DFT results

crystal; symmetry; system; theory; remark; result; expt.
2H-gallium monophosphide; -; -; hybrid DFT (HSE06); -; "lattice constant a 3.849 Å; lattice constant c 6.340 Å; density 4.112 g/cm³; mean distance to the nearest neighbour 2.361 Å; shortest distance from P to its first shell of neighbours 2.361 Å; longest distance from P to its first shell of neighbours 2.372 Å"; "GaP (P63mc): a = 3.839, c = 6.34 Å (nanostructure, powder X-ray diffraction); GaP (cubic, F-43m): density 4.138 g/cm³ (300 K)"
Ni2AuBi; F-43m; -; DFT (r2SCAN); -; "density 13.18 g/cm³; mean distance to the nearest neighbour 2.777 Å; lattice constant a 6.414 Å; mean distance from the Bi site to its 8 nearest neighbours 2.777 Å"; -
La2ScAlO6; P-6m2; -; DFT-PBEsol; -; mean electron effective mass 0.57 electron masses; -
Hf3TiC2S2; P-3m1; +2.4% biaxial strain in the (0001) plane; DFT (r2SCAN); doubtful; energy relative to the unstrained cell 18.34 meV/atom; -